DFT results

PBEsol gives CsLaIr4Ge4 (P4/nmm) a bulk modulus of 58 GPa. PBEsol gives BaSe3S4 (P3) a bulk modulus of 18 GPa. r2SCAN gives Tl2HfO3 (Pnma) a bulk modulus of 15 GPa. r2SCAN gives MgIn14RuO24 (C2) a bulk modulus of 167 GPa. As measured, TiO2 (rutile, P42/mnm) has a bulk modulus of 215.5 GPa (adiabatic, ultrasonic). r2SCAN predicts that brookite TiO2 (Pbca) has a bulk modulus of 216 GPa. r2SCAN+rVV10 predicts that In2AlN3 (Imm2) has a bulk modulus of 164 GPa. r2SCAN predicts that Pd3Se8 (R-3) has a bulk modulus of 62 GPa. r2SCAN+rVV10 gives RbPtGa2 (R-3m) a bulk modulus of 26 GPa. r2SCAN gives YHf6Pt7Ge7 (R3) a bulk modulus of 153 GPa. r2SCAN+rVV10 gives MgCuGaSn3As6 (P21) a bulk modulus of 59 GPa. r2SCAN+rVV10 predicts that Cs2Li2Ba2MgF10 (I4/mmm) has a bulk modulus of 54 GPa. r2SCAN predicts that LiYHf5Zr10O30 (P1) has a bulk modulus of 186 GPa. r2SCAN+rVV10 predicts that RhOsSbTeS2 (P21) has a bulk modulus of 149 GPa. r2SCAN gives Pt4Au3In (P4/mmm) a bulk modulus of 197 GPa. r2SCAN+U predicts that GeVO4 (I41md) has a bulk modulus of 259 GPa. r2SCAN predicts that La6PtGa2 (P-62m) has a bulk modulus of 52 GPa. r2SCAN predicts that CsGaS2-mC64 has a bulk modulus of 30 GPa. PBEsol gives CaYNiGa3 (I-4m2) a bulk modulus of 69 GPa. r2SCAN predicts that TbNiGe (I41md) has a bulk modulus of 112 GPa. r2SCAN gives Ta4Nb2Al7 (R-3m) a bulk modulus of 165 GPa. r2SCAN gives Cu3MgCdIn3Si4S16 (Pc) a bulk modulus of 39 GPa. r2SCAN+rVV10 gives K3SnBS5 (Cm) a bulk modulus of 18 GPa. r2SCAN+rVV10 predicts that MgBe3Po2Te2 (P-4m2) has a bulk modulus of 50 GPa. When ZrO2 (P21/c) is measured, the bulk modulus is 187 GPa (single crystal, average of single-crystal elastic constants from Brillouin scattering). r2SCAN gives ferroelectric orthorhombic ZrO2 a bulk modulus of 206 GPa. r2SCAN gives Hf5Ni21Pt5Te10 (I4) a bulk modulus of 68 GPa. r2SCAN+U+rVV10 predicts that black dioptase (CuSiO3) (R-3) has a bulk modulus of 89 GPa. r2SCAN+U gives GeV2MoO10 (P4/n) a bulk modulus of 35 GPa. r2SCAN gives RuRh3 (Pm-3m) a bulk modulus of 298 GPa. r2SCAN gives Hf9Ta7N24 (R-3) a bulk modulus of 258 GPa. r2SCAN predicts that LiNbO3-type ZnSnO3 (R3c) has a bulk modulus of 195 GPa. r2SCAN gives CsBe4P3 (P4/mmm) a bulk modulus of 56 GPa. r2SCAN gives MgCdSi2P4 (I-4) a bulk modulus of 81 GPa.